Calculated properties

PBEsol gives Rb2SeI4 in I4/mmm (on the lattice of K2SeI4) (remark: without LO-TO splitting) a highest-frequency Γ mode without LO–TO splitting of 155 cm^-1.
r2SCAN predicts that SnPtTe4 in Imma (remark: without LO-TO splitting) has a highest-frequency Γ mode without LO–TO splitting of 175 cm^-1.
SevenNet-l3i5 (machine-learned potential) gives ZrTaC in R3m (remark: without LO-TO splitting) a highest-frequency Γ mode without LO–TO splitting of 548 cm^-1.
PET-OMat-S (machine-learned potential) gives SnGe in C2/m (at 4 GPa) (remark: without LO-TO splitting) a highest-frequency Γ mode without LO–TO splitting of 277 cm^-1.
MACE-MPA-0 (machine-learned potential) gives Mg₂PSb₃ in Cmc2₁ (remark: without LO-TO splitting) a highest-frequency Γ mode without LO–TO splitting of 319 cm^-1.
HSE06 gives CaIr₂SiPb in I4mm (at the lattice parameters of CaIr₂SiGe) (remark: without LO-TO splitting) a highest-frequency Γ mode without LO–TO splitting of 478 cm^-1.
HSE06 predicts that RbCdIrH₆ in F-43m (remark: without LO-TO splitting) has a highest-frequency Γ mode without LO–TO splitting of 2065 cm^-1.
r²SCAN+D3(BJ) predicts that carbon oxysulfide (COS) in R3m (under 1.5 GPa) (remark: without LO-TO splitting) has a highest-frequency Γ mode without LO–TO splitting of 2050 cm^-1. Measurements on COS (R3m) find a highest zone-centre phonon of 2004 cm⁻¹ (film, 65 K, infrared transmission at normal incidence).
PET-OMat-S+D3(BJ) (machine-learned potential) gives PbCdBr2I2 in C2/m (remark: without LO-TO splitting) a highest-frequency Γ mode without LO–TO splitting of 134 cm^-1.
rVV10 predicts that NbTiS₃Te in P3m1 (remark: without LO-TO splitting) has a highest-frequency Γ mode without LO–TO splitting of 377 cm^-1.
PET-MAD-S 1.6 (machine-learned potential) gives LiZrCu₄ in F-43m ([110], [001] shear strain component = +4.5%) (remark: without LO-TO splitting) a highest-frequency Γ mode without LO–TO splitting of 377 cm^-1.
PBEsol predicts that iron platinum (FePt) in P4/nmm (remark: without LO-TO splitting) has a highest-frequency Γ mode without LO–TO splitting of 294 cm^-1.
HSE06 predicts that half-Heusler ScPdSb (remark: without LO-TO splitting) has a highest-frequency Γ mode without LO–TO splitting of 216 cm^-1.
HSE06 gives alpha-ThSi2-type lanthanum digermanide (remark: without LO-TO splitting) a highest-frequency Γ mode without LO–TO splitting of 218 cm^-1.
HSE06 gives Pt₂NiGa in P4/mmm (remark: doubtful: the run may have ended in a false, metastable or unconverged electronic or spin state; without LO-TO splitting) a highest-frequency Γ mode without LO–TO splitting of 225 cm^-1.
PBEsol gives ZnAl₂SnN₄ in I-4 (remark: without LO-TO splitting) a highest-frequency Γ mode without LO–TO splitting of 701 cm^-1.
HSE06 gives MgNiCuSn in F-43m (remark: without LO-TO splitting) a highest-frequency Γ mode without LO–TO splitting of 260 cm^-1.
rigid-ion Morse (force field) predicts that nickel metasilicate (NiSiO₃) in R-3 (uniaxially strained by -0.75% along [0001]) (remark: without LO-TO splitting) has a highest-frequency Γ mode without LO–TO splitting of 932 cm^-1.
r2SCAN gives HfCu₂ in P6/mmm (biaxially strained by +1.5% in the (0001) plane) (remark: without LO-TO splitting) a highest-frequency Γ mode without LO–TO splitting of 227 cm^-1.
PBEsol predicts that ilmenite-type zinc metatitanate in R-3 (remark: without LO-TO splitting) has a highest-frequency Γ mode without LO–TO splitting of 688 cm^-1.
SevenNet-0+D3(BJ) (machine-learned potential) predicts that In₂AlGaPAs₃ in Cm (remark: without LO-TO splitting) has a highest-frequency Γ mode without LO–TO splitting of 371 cm^-1.
PBEsol+D3(BJ) gives Cu2Bi2O2SSe in P4mm (remark: without LO-TO splitting) a highest-frequency Γ mode without LO–TO splitting of 456 cm^-1.
PET-OMat-S (machine-learned potential) predicts that YPd₂AgGa₂ in P-3m1 (remark: without LO-TO splitting) has a highest-frequency Γ mode without LO–TO splitting of 192 cm^-1.
r2SCAN predicts that SrMgAl₃ in I-4m2 (remark: without LO-TO splitting) has a highest-frequency Γ mode without LO–TO splitting of 349 cm^-1.